Q: What does GGA-PBEsol give for CoRuCu2Al8 [I4/mmm]?
A: The volume is 15.8 Å³/atom.

Q: What does GGA-PBE give for Co [Fm-3m]?
A: The density of states within about 0.4 eV of the Fermi level is 1.129 states/eV per atom, the spin polarisation near the Fermi level is -69.25 % and the largest spin moment on one atom is 1.704 μB.
In the lab, Co (cubic close-packed (fcc), nanocrystalline, Fm-3m) shows an ordered moment of 1.8 μB (film, 21.6 nm, for Co, 300 K, SQUID magnetometry).

Q: What does GGA-PBEsol give for rutile HfO$_2$(100) (9.7-Å-thick slab)?
A: The ionization potential is 7.76 eV.

Task: estimate the rVV10 result for an isolated sheet of NbSnS$_3$Se [Cm] (number of layers: 1).
Answer: electron affinity 5.63 eV

Task: estimate the r²SCAN result for a neutral magnesium monovacancy (site 2 of 7) in LiMg$_{14}$Zr [Amm2] (32-atom simulation cell).
Answer: density of states within about 0.4 eV of the Fermi level 0.459 states/eV per atom

Task: estimate the GGA-PBE result for a (0001) film of Ag (about 7 Å thick, with Au for the outermost Ag).
Answer: density of states within about 0.2 eV of the Fermi level 0.303 states/eV per atom

Task: estimate the PBEsol+D3 result for BeCd$_4$Se$_2$Te$_3$(010) [Cm] (4.3-Å-thick slab).
Answer: electron affinity 3.30 eV

Task: estimate the SevenNet-l3i5 (machine-learned potential) result for a neutral F interstitial in RbKAl2F8 [Cmmm] (24-atom cell, from the pure elements).
Answer: formation energy 0.78 eV

Q: What does LDA give for ordered Hf$_{0.5}$Zr$_{0.5}$O$_2$(110) [I4$_1$/a] (5.4-Å-thick slab)?
A: The ionization potential is 5.74 eV.

Task: estimate the PBE+D3(BJ) result for a neutral P interstitial in Al3InP4 [P-43m] (32-atom cell) (remark: doubtful).
Answer: net spin moment of the cell 0.327 μB and largest spin moment on one atom 0.177 μB

Task: estimate the vdW-DF result for neutral interstitial oxygen in Ta$_6$CN$_2$ [P312] (27-atom simulation cell).
Answer: density of states within about 0.4 eV of the Fermi level 0.362 states/eV per atom

Task: estimate the GGA-PBE result for Ti$_3$W$_2$Al$_{11}$ [P4mm].
Answer: density of states within about 0.4 eV of the Fermi level 0.404 states/eV per atom

Q: What does GGA-PBEsol give for tantalum on the molybdenum site in C11b MoSi$_2$ (20% Ta substitution)?
A: The density of states within about 0.4 eV of the Fermi level is 0.230 states/eV per atom.

Task: estimate the rev-vdW-DF2 result for a (100) film of GaSb (about 11 Å thick).
Answer: density of states within about 0.2 eV of the Fermi level 0.361 states/eV per atom

Q: What does revPBE give for cadmium on the aluminum site (next to 6 Al and 6 Nb) in NbMoAlC [P$\bar{6}$m2] (12.5% Cd substitution)?
A: The density of states within about 0.4 eV of the Fermi level is 0.484 states/eV per atom.

Q: What does LDA give for GeSb$_2$Te$_4$ [R3m]?
A: The volume is 29.8 Å³/atom.

Q: What does GGA-PBE give for CuMgO2 [I4_1/amd]?
A: The formation energy is -1.61 eV/atom.

Q: What does GGA-PBE give for Sn(0001) [P6$_3$/mmc] (H-terminated 7.7 Å slab)?
A: The ionization potential is 4.73 eV.

Task: estimate the PET-OMat-S (machine-learned potential) result for a neutral Te vacancy (site 2 of 3) in MoVSTe3 [P3m1] (24-atom cell, from the pure elements) (remark: doubtful: it includes the strain energy of another functional's geometry).
Answer: formation energy 0.85 eV

Q: What does r²SCAN give for NiFe [P-6m2]?
A: The density of states within about 0.2 eV of the Fermi level is 0.681 states/eV per atom, the mean Fermi velocity is 3.938 10⁵ m/s, the spin polarisation near the Fermi level is -61.84 % and the largest spin moment on one atom is 2.718 μB.
As measured, Fe0.5Ni0.5 (alloy, Fm-3m) has an ordered moment of 2.54 μB (single crystal, for Fe, 300 K, disordered, neutron scattering).

Task: estimate the r2SCAN+D3(BJ) result for a neutral native sulfur interstitial in Mo$_2$SBr$_2$ [Cmcm] (30-atom simulation cell).
Answer: largest shift of a host atom 1.536 Å

Q: What does GGA-PBE give for the (100) surface of Ga5As3Sb2 [C2] (9.4 Å film)?
A: The electron affinity is 3.67 eV.

Task: estimate the GGA-PBE result for PtPdSe$_4$(010) [P2$_1$/c] (5.9-Å-thick slab).
Answer: electron affinity 4.24 eV

Q: What does r²SCAN give for Ge(111) (H-terminated 10.0 Å slab)?
A: The ionization potential is 4.69 eV.